Simulation summary

Compound; Symmetry; System; Method; Result; measured
ZnAl₂Se₄; #6; -; DFT-HSE06; "theoretical minimum direct band gap 2.15 eV; theoretical SOC-corrected band gap 2.14 eV"; "ZnAl2Se4 (I-4): band gap = 3.52 eV (13 K, optical energy gap); ZnAl2Se4 (phase not stated): band gap = 3.68 eV (single crystal, 10 K, direct, A exciton series limit, E||c, excitonic reflection spectra)"
CoCr3(PO4)4; Pm; -; r²SCAN+U; "hull distance 34 meV/atom; calculated density 3.81 g/cm^3"; -
Cs₂S₂; #71; -; r²SCAN+rVV10; "C44 6.8 GPa; C55 0.5 GPa; C66 1.7 GPa"; -
AcSiI; P-3m1; -; r²SCAN+rVV10; enthalpy of formation -1.2 eV per atom; -
SnSb₄Se₇; #164; -; r²SCAN+rVV10; "mean net atomic charge of Sn from Bader analysis 0.93 e; mean net atomic charge of Sb from Bader analysis 0.98 e; mean net atomic charge of Se from Bader analysis -0.69 e"; -
Fe₄PdAl₅; #123; -; DFT-r2SCAN; "minimum Fe–Al interatomic distance 2.50 angstrom; minimum Pd–Al interatomic distance 2.65 angstrom"; -
Ca₃Ir₂Si₄; #12; 193Ir Mössbauer parameters; DFT-r2SCAN; δ_IS (Ir, rel. to Ir metal) 0.45 mm/s; -
C₂₄H₂₆N₄O₆S₂; #2; -; r²SCAN+rVV10; m_e* 19.00 mₑ; -